Task: estimate the HISS result for a (10-11)-oriented surface of Ta2W in P-3m1 (9.2 Å thick).
Answer: computed bandgap 0.0 eV

In the lab, Na3Bi (P63/mmc) shows a band gap of 0.36 eV (film, 1 layer, 5 K, scanning tunnelling spectroscopy).
Task: estimate the HSE06 result for a (10-11)-oriented surface of Na3Bi in P-3c1 (10.3 Å thick).
Answer: computed bandgap 0.4 eV

As measured, bulk HfGe2 (Cmcm) has a band gap of 0 eV (a metal, no gap).
Task: estimate the HSEsol result for the (0001) surface of HfGe2 in P6222 (11.6 Å film).
Answer: computed bandgap 0.0 eV

Q: What does HSE06 give for NiSn in P63/mmc?
A: The computed bandgap is 0.0 eV.

Q: What does WC give for a (010)-oriented surface of NaAuI3 in C2/m (8.1 Å thick)?
A: The computed bandgap is 0.9 eV.

Q: What does DSH give for Cs4Sb2O5 in Cm?
A: The computed bandgap is 5.2 eV.

Task: estimate the HSE06 result for a (100)-oriented surface of Ti5Sb in Cmmm (12.0 Å thick).
Answer: computed bandgap 0.0 eV

Q: What does HSE12 give for the (001) surface of Co4AgSe8 in F-43m (5.0 Å film)?
A: The computed bandgap is 0.0 eV.

Task: estimate the SCAN result for GeSiO4 in P21/c.
Answer: computed bandgap 3.8 eV

Q: What does WC give for a (110)-oriented surface of TiPdNiSn in F-43m (6.6 Å thick)?
A: The computed bandgap is 0.0 eV.

Task: estimate the LDA result for HfZr2N in C2/m.
Answer: computed bandgap 0.0 eV

Task: estimate the LDA result for HfZr3Pd2 in P4mm.
Answer: computed bandgap 0.0 eV

Task: estimate the HSE06 result for a (100)-oriented surface of La2Rh2Au in P4/mbm (11.1 Å thick).
Answer: computed bandgap 0.0 eV

Q: What does PBEsol give for CdHgZn2Te3Se in Pm?
A: The computed bandgap is 0.3 eV.

Task: estimate the MS-B86bl result for a (010)-oriented surface of Cu7Zn2Ga2 in Imm2 (10.8 Å thick).
Answer: computed bandgap 0.0 eV

Task: estimate the HSEsol result for a (010)-oriented surface of SrAu2Sn2 in P21/m (6.9 Å thick).
Answer: computed bandgap 0.0 eV